Q: What does PET-OMAD-S (machine-learned potential) give for CdCaAg4N2I2 (I4/mmm, no. 139)?
A: The average volume per atom is 19.2 Å3/atom.

Task: estimate the AM05 result for cubic Laves phase Cr2Nb (remark: doubtful).
Answer: N(E) within ~0.4 eV of EF 1.038 states/eV per atom

Task: estimate the GGA-PBEsol result for a (0001) thin film of TiMgO3 (about 9 Å thick).
Answer: lattice parameter a 5.052 Å, ⟨dNN⟩ 1.888 Å and thickness between the outermost atoms 7.264 Å

Q: What does MACE-MPA-0 (machine-learned potential) give for neutral V_Al in ordered In0.5Al0.5Sb (P-4m2, no. 115) (32-atom cell, from the pure elements)?
A: The defect formation enthalpy ΔHf is 1.30 eV.

Q: What does GGA-PBE give for FeB-type NiY(010) surface (Pnma, no. 62) (6.1 Å film)?
A: The N(E) within ~0.2 eV of EF is 0.713 states/eV per atom.

Task: estimate the LDA result for Br_Se in TiSSe (P-6m2, no. 187) (1 in 8) (remark: doubtful).
Answer: N(E) within ~0.4 eV of EF 0.473 states/eV per atom

Q: What does PBE+D3(BJ) give for neutral Mo_i in MoW2NbSe8 (Pmm2, no. 25) (24-atom cell)?
A: The largest displacement magnitude among host-lattice atoms is 1.022 Å.

Task: estimate the r²SCAN result for Cd_Ga in Ga2CuInO4 (P-6m2, no. 187) (1 in 8) (remark: doubtful: it includes the strain energy of another functional's geometry).
Answer: substitution energy 3.55 eV

Task: estimate the GGA-PBE result for Ge_N (next to 3 Al and 1 Sc) in ordered Sc0.5Al0.5N (P3m1, no. 156) (1 in 18).
Answer: calculated largest Eg near the Fermi energy 1.165 eV and calculated E_LUMO − E_HOMO 0.419 eV

Task: estimate the GGA-PBEsol result for LaBa2TaO6 (C2/m).
Answer: minimum nearest-neighbour distance 2.002 Å

Task: estimate the PET-OMat-S (machine-learned potential) result for neutral Nb_Ti in NbTaTi2Si8 (Cm, no. 8) (24-atom cell, from the pure elements).
Answer: defect formation enthalpy ΔHf 0.46 eV

Q: What does GGA-PBE give for N_O (next to 1 Cd and 3 Mg) in ZnCdMgO3 (P1, no. 1) (1 in 12)?
A: The total magnetic moment per cell is 1 Bohr magnetons and the highest spin moment of any atom is 0.584 Bohr magnetons.

Q: What does HSE give for an ultrathin sheet of BiSbSe3 (C2/m, no. 12) (2 layers)?
A: The E_vac − E_CBM is 4.81 eV.

Q: What does GGA-PBE give for the (100) surface of rutile GeO2 (P42/mnm) (11.2 Å film)?
A: The calculated smallest direct gap is 1.781 eV.
When bulk GeO2 (rutile, P42/mnm) is measured, the band gap is 4.6 eV (single crystal, spectroscopic ellipsometry).

Q: What does GGA-PBE give for C11b AlCr2(110) surface (8.4 Å film) (remark: doubtful)?
A: The work function φ is 4.87 eV.

Task: estimate the GGA-PBEsol result for NiCoSi4(11-20) surface (R-3m, no. 166) (5.7 Å film).
Answer: work function φ 4.94 eV

Q: What does LDA give for Br_S in wurtzite ZnS (under -0.5% of biaxial strain in the (0001) plane, 25% Br) (remark: doubtful)?
A: The total magnetic moment per cell is 0.002 Bohr magnetons and the highest spin moment of any atom is 0.000 Bohr magnetons.

Task: estimate the PBE+U result for neutral Vac_V in VNbO5 (Cc, no. 9) (28-atom cell).
Answer: total magnetic moment per cell 1 Bohr magnetons and highest spin moment of any atom 0.306 Bohr magnetons

Q: What does PET-OMat-S (machine-learned potential) give for CuPt-ordered Ga0.5Al0.5As(11-20) surface (8.1 Å film)?
A: The surface energy is 0.63 J m⁻².

Task: estimate the MACE-MPA-0 (machine-learned potential) result for Al4Cu2Ni (R3m, no. 160).
Answer: average volume per atom 14.2 Å3/atom

Q: What does GGA-PBEsol give for ordered Sn0.2Ge0.8Te(010) surface (Cm, no. 8) (6.3 Å film) (remark: doubtful: the cell's symmetry or starting geometry may have kept it from a lower structure)?
A: The ionisation energy is 4.68 eV.

Q: What does GGA-PBEsol give for neutral V_Ti in α2-GaTi3 (24-atom cell, Ti-rich)?
A: The defect formation enthalpy ΔHf is 2.08 eV.

Task: estimate the r²SCAN result for the (0001) surface of MnCo2 (P-3m1) (5.9 Å film) (remark: doubtful).
Answer: work function φ 4.76 eV

Task: estimate the MACE-MPA-0 (machine-learned potential) result for PtCu3 (Pm-3m, no. 221).
Answer: Debye characteristic temperature from elastic data 306.4 K